First-principles data

Crystal & Space group & System & Functional & Remark & Result & lab value \\
\hline
Al6 S1 Se5 & P3m1 & - & r²SCAN+D3(BJ) & - & volume 24.3 A^3/atom & - \\
Cu1 Ga2 Sc4 Zn1 & P4/mmm & - & SevenNet-0 (machine-learned potential) & - & bulk modulus K 83 GPa & - \\
C₂H₈N₄O₃ & P2₁/c & pressure: 0.5 GPa & rVV10 & - & volume 8.3 A^3/atom & C2H8N4O3 (P21/c) at ambient pressure: volume = 8.65 Å³/atom (293 K, diffraction) \\
C₁₀H₆Cl₂N₂O₄ & P1̄ & (001) biaxial strain, ε_∥ = +2%, ε_⊥ = 0 & HSE06+D3(BJ) & - & theoretical energy gap 2.46 eV & - \\
RuSi & P21/c & - & MS2 & - & DOS within ~0.2 eV of E_F 0.450 states/eV per atom & - \\
Ba1 Sb3 & P2₁/c & - & vdW-DF-C09 & - & formation energy from the elements -0.53 eV per atom & - \\
Cu1 Ti1 V1 & Cmmm & - & PET-OMat-S (machine-learned potential) & - & arithmetic mean of the Voigt and Reuss shear moduli 36.27 GPa; VRH Young's modulus 99.65 GPa; ν (Hill average) 0.374; speed of sound (longitudinal, polycrystalline) 5.298 km s⁻¹; isotropic aggregate V_S 2.379 km s⁻¹; Debye temperature Θ_D from the average sound velocity 331.3 K & - \\
Ba2 Mg1 O6 Se1 & Fm3̄m & - & HSE06 & - & theoretical min. direct gap 2.598 eV; optical transition energy (median) 11.31 eV & - \\
Ca2 O6 Sn1 Zr1 & Pmm2 & - & HSE06 & doubtful: it includes the strain energy of another functional's geometry & formation energy from the elements -2.73 eV per atom & - \\
Au1 Ti1 Zn2 & P4/mmm & - & r2SCAN & - & average nearest-neighbor distance ⟨d_NN⟩ 2.772 Å; unit-cell parameter a 3.920 Å; unit cell dimension c 4.053 Å; mean bond length between the Zn site and its 12 nearest neighbours 2.803 Å & - \\
Ga1 In3 Mg12 Zn2 & P6̄ & (101̄0) biaxial strain, ε = +2% & r2SCAN & - & volume 21.4 A^3/atom & - \\
S1 Se3 Sn1 Zr1 & Cm & - & r²SCAN+D3(BJ)-ATM & - & volume 25.7 A^3/atom & - \\
Au1 Ni3 Sn2 & P6₃/mmc & (0001) biaxial strain, ε_∥ = +1.5%, ε_⊥ = 0 & r2SCAN & - & DOS within ~0.4 eV of E_F 0.533 states/eV per atom; strain energy 7.135 meV atom⁻¹; average in-plane stress (tensile positive) 4.594 GPa & - \\
Ag1 Ni1 S2 & P6₃/mmc & (0001) biaxial strain, ε = +2.25% & rMS-RPBEl & - & DOS within ~0.2 eV of E_F 0.708 states/eV per atom; strain energy 6.401 meV atom⁻¹; average in-plane stress (tensile positive) 2.704 GPa & - \\
SnCdS2 & P-3m1 & - & PBEsol & - & formation energy from the elements -0.43 eV per atom & - \\
Cr1 Pt6 V1 & P6̄m2 & - & MACE-MPA-0 (machine-learned potential) & - & arithmetic mean of the Voigt and Reuss shear moduli 78.11 GPa; VRH Young's modulus 210.8 GPa; elastic modulus C11 408.2 GPa; elastic modulus C12 190.9 GPa; elastic modulus C13 146.9 GPa; elastic modulus C33 335.1 GPa & - \\
nitronium nitrate (nitrogen(V) oxide) & - & - & SOGGA11 & doubtful & hole conductivity effective mass (directional harmonic mean) 4.203 m0 & - \\
As2 Ce1 K3 S8 & P2₁/c & - & MACE-MPA-0 (machine-learned potential) & - & volume 29.6 A^3/atom & - \\
MnFeCoNi & R3m & +4.5% biaxial strain in the (0001) plane & PBEsol+DMFT & - & theoretical energy gap 0.00 eV & - \\
Cl1 Sc1 Se1 & Pmmn & - & PET-OMAD-S+D3(BJ) (machine-learned potential) & - & volume 22.8 A^3/atom & - \\
S1 Se4 Te1 W3 & Cm & pressure: 4 GPa & GFN1-xTB (tight binding) & - & volume 17.6 A^3/atom & - \\
C3 Cd1 Ta4 & P6₃/mmc & - & PET-OMAD-S (machine-learned potential) & - & bulk modulus K 194 GPa & - \\
Ge3 Si1 Ti2 & C2 & - & PET-OMAD-S (machine-learned potential) & - & formation energy from the elements -0.55 eV per atom & - \\
Hg1 Pb1 Se6 Sn4 & P2/m & - & LDA & doubtful: it includes the strain energy of another functional's geometry & formation energy from the elements -0.37 eV per atom & - \\